First-principles data

* SrLaRh2N2 in P-4m2, no. 115, neutral N monovacancy (V_N), 24-atom cell, μ_i = μ_i(pure element): r²SCAN-L (remark: doubtful: it includes the strain energy of another functional's geometry) E_f 2.93 eV
* Y5Pt2Ag in Fmmm: GGA-PBEsol a 10.93 Å, b 10.95 Å, lattice parameter c 13.06 Å
* CsMnInCl6 in P312, no. 149, (11-20)-oriented surface, d_slab = 13.1 Å: r²SCAN+rVV10 maximum spin magnetic moment on a single atom 4.579 μB
* Bi2SSe2 in C2/m: r2SCAN meta-GGA a 7.147 Å, b 12.60 Å, lattice parameter c 4.075 Å
* SrPdF6 in R-3m, no. 166, (11-20)-oriented surface, d_slab = 10.9 Å: HISS E_vac − E_VBM 11.26 eV
* ordered Ge0.25Si0.75 in P-4m2, no. 115, (100)-oriented surface, 5.8 Å slab, dangling bonds saturated with H: GGA-PBEsol electron affinity (EA) 3.39 eV
* cobaltite (CoAsS), Si replacing As (Si_As), substituted fraction x = 1/8: r²SCAN+rVV10 calculated largest energy gap near the Fermi level 0.950 eV, calculated E_LUMO − E_HOMO 0.000 eV [experiment: undoped CoAsS (cobaltite, Pca21): band gap 0.5 eV]
* NbIr, (001) surface slab, thickness ~10 Å, Hf replacing the outermost Nb atoms: vdW-DF workfunction 3.63 eV
* SnSe, Sb replacing Sn (Sb_Sn) in a sheet, substituted fraction x = 1/18: GGA-PBEsol calculated largest energy gap near the Fermi level 0.535 eV, calculated E_LUMO − E_HOMO 0.000 eV
* CdS in P63mc, neutral S vacancy (site 1 of 2), 32-atom cell: MN12-SX calculated largest energy gap near the Fermi level 1.667 eV, calculated E_LUMO − E_HOMO 1.667 eV [experiment: undoped CdS (hexagonal (greenockite)): band gap 2.42 eV (direct)]
* CsAsH in C2/m, Sb substituting for As, 1 in 12: r2SCAN meta-GGA a 12.25 Å, b 5.727 Å, lattice parameter c 5.152 Å, average distance from the dopant site to its nearest neighbor 1.742 Å, relative change in volume per atom 1.631 %
* Nb5Mo5Si6 in P1, no. 1: GGA-PBEsol density of states N(E) averaged over approximately E_F ± 0.4 eV 0.576 states/eV per atom
* HfTa3Si2 in Fmm2, (110) surface, 6.6 Å film: HISS+SOC workfunction 3.94 eV
* Ir in R-3m, no. 166: PET-OMat-S (machine-learned potential) mean atomic volume 14.6 Å³/atom [experiment: Ir (Fm-3m): volume 14.15 Å³/atom (diffraction)]
* Y8GeP3Se4 in R-3m, no. 166, S replacing P (S_P), substituted fraction x = 1/6: r2SCAN meta-GGA a 8.093 Å, lattice parameter c 20.08 Å, average bond length at the dopant site (6 nearest neighbors) 2.826 Å, relative change in volume per atom -0.431 %
* Cs4CdZnPb2 in C2/m, no. 12, Ag replacing Cd (Ag_Cd), substituted fraction x = 1/4: BEEF-vdW (remark: doubtful: the moment doesn't fit the electron count, so bands are partly filled on this k-mesh) total spin magnetic moment of the cell 0.776 μB, maximum spin magnetic moment on a single atom 0.082 μB
* Cd7ZnS8 in Imm2, neutral Li interstitial, 32-atom cell, from the pure elements: WC (remark: doubtful: it includes the strain energy of another functional's geometry) E_f -0.94 eV
* Au2AgZn in P4/mmm, no. 123, neutral antisite Au on the Zn sublattice (Au_Zn), supercell size: 32 atoms: r²SCAN+SOC density of states N(E) averaged over approximately E_F ± 0.4 eV 0.262 states/eV per atom
* MgRh2Zn2, (100) surface slab, about 14 Å thick, orientation given in the ordered crystal's axes, with cadmium in place of the outermost zinc: HSE06 hybrid DFT workfunction 4.01 eV
* Sn3Se2S4 in P-1, no. 2, isolated sheet, 2L: rev-vdW-DF2 E_vac − E_VBM 6.58 eV
* TiNbV4 in F-43m, no. 216: optB88-vdW density of states N(E) averaged over approximately E_F ± 0.4 eV 1.596 states/eV per atom
* Zr4GaGe7 in C2, Hf substituting for Zr (next to 10 Ge), 1 in 16: GGA-PBEsol density of states N(E) averaged over approximately E_F ± 0.4 eV 0.236 states/eV per atom
* Ge5Si2 in Imm2: HSE06 hybrid DFT calculated largest energy gap near the Fermi level 1.125 eV, calculated E_LUMO − E_HOMO 1.125 eV
* Ti8Ni2CuAg in I4/mmm, no. 139: GGA-PBEsol enthalpy of formation -0.20 eV/atom
* CaSc2O4 in Cmcm, no. 63, Y replacing Ca (Y_Ca), substituted fraction x = 1/6: GGA-PBEsol substitutional energy -0.52 eV
* Sc3ZrCo8 in R3m, no. 160: r²SCAN+rVV10 (remark: doubtful: the cells may be in different spin or electronic states, so their differences needn't come from the stated change) density of states N(E) averaged over approximately E_F ± 0.4 eV 1.231 states/eV per atom
* rhombohedral CdSnO3, Zn replacing Cd (Zn_Cd), substituted fraction x = 1/8: r²SCANh calculated largest energy gap near the Fermi level 2.606 eV, calculated E_LUMO − E_HOMO 2.606 eV [experiment: undoped CdSnO3 (ilmenite, R-3): band gap 3.07 eV]
* CrMn2Ga in P4/mmm, (110) surface, 4.0 Å film: PBEsol+DMFT calculated band-gap energy 0.00 eV
* Sc5Sb4Te in I4/m, no. 87, (001)-oriented surface, d_slab = 8.7 Å: HSE06 hybrid DFT calculated band-gap energy 0.00 eV
* Be2HgZnTeSe3 in Cm, no. 8: r2SCAN meta-GGA mean atomic volume 22.9 Å³/atom
* Sc3Pd2Zn3 in P-62m: MACE-MPA-0 (machine-learned potential) single-crystal elastic constant C44 42.57 GPa, Poisson's ratio (Voigt–Reuss–Hill average) 0.314, aggregate compressional wave velocity V_P 4.365 km s⁻¹, transverse elastic wave velocity in the polycrystal 2.273 km s⁻¹, Debye temperature (elastic) 286.1 K
* AgAsO3 in R-3, Li substituting for Ag, 1 in 8: GGA-PBEsol substitutional energy -3.47 eV